First-principles data

When cubic CoNiRh4S8 (F-43m, No. 216) is calculated with PW91, the electronic density of states near the Fermi level (within about 0.4 eV) is 0.617 states/eV per atom, the spin polarisation of the electronic states near the Fermi level is 0.30 % and the largest local spin magnetic moment μ_spin is 0.823 μ_B.
When monoclinic ordered CsNiCl1.5I1.5 (Cm, No. 8) (-1% uniaxial strain parallel to [001]) is calculated with DFT (PBE), the magnetic moment is 0.40 μ_B/atom.
When trigonal Pt2Al3 (P-3m1, No. 164) (biaxially strained by -0.8% in the (0001) plane) is calculated with MACE-MPA-0 (machine-learned potential) (remark: without LO-TO splitting), the highest Γ-point phonon frequency is 336 1/cm.
We ran DFT (PBE) on Mg4Zr2SnSiN8 (P1) (on the lattice of Mg4Ge2SnSiN8) and found that its mean NN distance is 1.929 Å and its avg. NN distance at the Zr site (4 neighbors) is 2.044 Å.
When hexagonal RbMn3VO9 (P-6c2, No. 188) is calculated with r2SCAN meta-GGA, the largest local spin magnetic moment μ_spin is 2.840 μ_B.
When trigonal ordered Ga1.5Al1.5N2Sb (P3m1, No. 156) (at a pressure of 8 GPa) is calculated with rev-vdW-DF2, the volume per atom is 14.3 A^3/atom.
When ScInN2 (P4/mmm) (-1% uniaxial strain along [110]) is calculated with r2SCAN meta-GGA, the theoretical band-gap energy is 1.01 eV.
When NiGe (F-43m) is calculated with DFT-LDA, the volume per atom is 17.4 A^3/atom. Experiment gives NiGe (Pnma) a volume of 13.40 Å³/atom (diffraction).